Calculated properties

With MACE-MPA-0 (machine-learned potential), we obtain for LaHf2TaO8 in I-4 a volume of 12.6 Å³/atom.
With r2SCAN0+D4, we obtain for ZnHgSeTe in R3m, rhombohedral (+2.4% biaxial strain in the (0001) plane, other dimensions held) a calculated smallest direct gap of 1.169 eV.
When unstrained HfO2 (P21/c) is measured, the volume is 11.53 Å³/atom (diffraction). With PBE, we obtain for hafnium oxide in Pca2_1, orthorhombic (+1.5% biaxial strain in the (001) plane) a volume of 11.6 Å³/atom.
With LDA, we obtain for InB5N4P2 in Amm2, orthorhombic (remark: doubtful: it includes the strain energy of another functional's geometry) a formation energy of -0.10 eV/atom.
With HSE06@PBE, we obtain for wolframite indium niobate (+5.4% shear strain between [001] and [010]) a calculated smallest direct gap of 5.151 eV.
With PBE, we obtain for zinc phosphide in Pn-3m, cubic (remark: doubtful) a density of states within about 0.2 eV of the Fermi level of 0.129 states/eV per atom.
Calculations on BaSrHfTiO6 in Pmmm (-1% uniaxial strain along [001]) with PBEsol yield a calculated band gap of 2.38 eV.
Calculations on TiHfPb2O6 in Pmm2, orthorhombic with SevenNet-l3i5 (machine-learned potential) yield a volume of 13.9 Å³/atom.